Task: estimate the HSE06 result for MoO2V (space group R-3m).
Answer: volume 10.3 Å³ per atom

Q: What does r2SCAN give for BaBrClH (space group Pm) ((001) plane strained biaxially by -0.5%)?
A: The length of lattice vector a is 5.303 Å, the b-axis lattice constant is 5.352 Å, the lattice parameter c is 7.632 Å, the ρ_calc is 3.890 g/cm3, the mean nearest-neighbour (NN) spacing is 2.506 Å and the shortest center-to-vertex distance in the Ba coordination polyhedron is 3.245 Å.

Q: What does HSE06 give for Cd3MgS3Se (space group P3m1) ((0001) plane strained biaxially by +2.4%)?
A: The computed bandgap is 2.10 eV.

Q: What does ωB97X give for Pb4SSe2Te (space group P4/mmm) ((001) plane strained biaxially by -1%)?
A: The computed bandgap is 4.12 eV.

Q: What does rev-vdW-DF2 give for HfSnTe6Zr (space group P3m1)?
A: The ΔH_f is -0.60 eV atom⁻¹.

Task: estimate the PET-MAD-S 1.6 (machine-learned potential) result for AgBaFSe (space group P4/nmm).
Answer: ΔH_f -2.31 eV atom⁻¹

Task: estimate the PBEsol result for AgAuCs2S4Ti (space group C222) (under an applied pressure of 1.5 GPa).
Answer: lowest ω_opt(Γ) (< 0 if imaginary) 38.36 1/cm, average electronic part of the relative permittivity 5.950 and direction-averaged n(0) 2.439

As measured, GaInO3 (P63/mmc) at ambient pressure has a volume of 11.42 Å³/atom (diffraction).
Q: What does SevenNet-l3i5 (machine-learned potential) give for GaInO3 II (under an applied pressure of 3 GPa)?
A: The volume is 11.8 Å³ per atom.

Task: estimate the PET-OMAD-S (machine-learned potential) result for SiW (space group P4/nmm) (uniaxial strain ε = +1% along [100]).
Answer: volume 13.9 Å³ per atom

Q: What does r2SCAN give for LuS4Ta (space group C2/c) (uniaxial strain ε = +0.5% along [001])?
A: The lowest ω_opt(Γ) (< 0 if imaginary) is 70.00 1/cm.

Q: What does HSE06 give for BaBrCl (space group R-3m) (remark: without LO-TO splitting)?
A: The top zone-centre optical mode is 153 1/cm.

Experiment gives unstrained MgB2 (P6/mmm) a volume of 9.68 Å³/atom (diffraction).
Q: What does LDA give for hexagonal magnesium diboride (uniaxial strain ε = +1.5% along [11-20])?
A: The volume is 9.3 Å³ per atom.

Task: estimate the r2SCAN+rVV10 result for CaH4Mg3N4 (space group P2) (remark: doubtful: the cell and its end members may not have kept one structure).
Answer: mixing enthalpy with respect to Ama2 MgHN and Ama2 CaHN 62.22 meV atom⁻¹

Q: What does r2SCAN+SOC give for MgBe5S2Te4 (space group P3m1) (+3% uniaxial strain along [0001])?
A: The computed bandgap is 0.71 eV.

Q: What does r2SCAN give for BaAuGaSn2 (space group I4mm)?
A: The volume is 26.3 Å³ per atom.

Q: What does HSE06 give for Sc3Al2AgSe8 (space group R3m)?
A: The ΔH_f is -1.39 eV atom⁻¹.